Simulation summary

| Formula | Space group | Case | Method | Remark | Result | measured |
|---|---|---|---|---|---|---|
| B3Sb2As | Imm2, No. 44 | - | DFT (PBEsol) | doubtful | mean electronic dielectric constant ε∞ 11.07; directionally averaged long-wavelength refractive index 3.327 | - |
| BiSnAu10 | C2, No. 5 | -1.6% [100] uniaxial strain | MACE-MPA-0 (machine-learned potential) | - | strain-induced change in total energy 0.504 meV atom⁻¹; longitudinal stress in uniaxial tension (+) or compression (−) -0.533 GPa | - |
| diamond-cubic Ge | - | - | DFT (r2SCAN) | - | volume per atom 22.8 A^3/atom | volume = 22.63 Å³/atom (298 K, diffraction) |
| NaSbF6 | Fm-3m, No. 225 | +1.6% [110] uniaxial strain | RPBE | - | effective mass of electrons 0.96 mₑ | - |
| SnIn3Au2Pd2 | Amm2, No. 38 | +2.4% [001] uniaxial strain | LAK | - | density of states within about 0.4 eV of the Fermi energy 0.304 states/eV per atom | - |
| VLi4H4 | I4/m, No. 87 | - | DFT (PBE) | not the ground state | net spin moment 0.33 μ_B/atom | - |
| BeLiAs | P4/nmm, No. 129 | ε_biax = +0.75% in the (110) plane | DFT (PBE) | - | strain-induced change in total energy 0.320 meV atom⁻¹; average of the two in-plane principal stresses (tension taken as positive) 0.503 GPa | - |
| Nb2CN | Imma, No. 74 | - | DFT (PBEsol) | - | formation energy -0.95 eV/atom | - |